Cu2B2S2TeSe (space group C2) / MACE-MPA-0 (machine-learned potential) / formation energy per atom -0.09 eV per atom
trigonal BrCoTe (space group P3m1, No. 156) / r²SCAN+rVV10 / ρ 6.276 g/cm³ / average distance from each atom to its closest neighbor 2.506 angstrom / unit-cell parameter a 3.598 angstrom / unit-cell parameter c 6.289 angstrom / average of the 6 shortest interatomic distances from the Co site 2.508 angstrom
orthorhombic Fe5NiPt6 (space group Cmmm, No. 65) / DFT-PBEsol / net spin moment 1.47 μB per atom
rhombohedral N3O6TlZn (space group R3, No. 146), on the lattice of CdTlN3O6 / DD-RSH-CAM / theoretical electronic band gap 6.21 eV
orthorhombic La2OsRhSi4 (space group Amm2, No. 38) / PET-OMAD-S (machine-learned potential) / bulk modulus 119 GPa
trigonal O2Pr2S (space group P-3m1, No. 164) / DFT-PBEsol / formation energy per atom -3.14 eV per atom [observed: formation enthalpy -1743 kJ/mol (powder, average of compiled experimental values)]
D019 Fe3Ga (space group P6_3/mmc, No. 194), -1% biaxial strain in the (0001) plane / CHGNet 0.3.0 (machine-learned potential) / total energy per atom referenced to zero strain 1.417 meV atom⁻¹ / mean in-plane stress (negative in compression) -1.923 GPa
alpha-O2Te, +1% biaxial strain in the (001) plane / DFT-r2SCAN / cell volume per atom 15.2 Å3/atom [observed: unstrained O2Te (P41212): volume 14.66 Å³/atom (diffraction)]
cubic AuW3 (space group Pm-3n, No. 223), +0.8% uniaxial strain along [111] / DFT-r2SCAN (remark: doubtful) / electronic density of states near the Fermi level (within about 0.2 eV) 0.595 states/eV per atom
monoclinic AuP2Sn4 (space group C2/m, No. 12) / DFT-r2SCAN / unit-cell parameter a 14.65 angstrom / b-axis length 3.821 angstrom / unit-cell parameter c 6.768 angstrom / ρ 6.979 g/cm³ / average distance from each atom to its closest neighbor 2.627 angstrom / conventional unit cell angle β 112.8 deg
tetragonal CoPtSi (space group P4/nmm, No. 129), -2.25% uniaxial strain along [001], other dimensions held / DFT-r2SCAN / electronic density of states near the Fermi level (within about 0.2 eV) 0.637 states/eV per atom / total energy per atom referenced to zero strain 8.298 meV atom⁻¹ / σ_uniaxial (tensile > 0) -9.556 GPa
Cs2PtBi2 (space group Cmcm) / DFT-HSE06 / theoretical minimum direct band gap 1.118 eV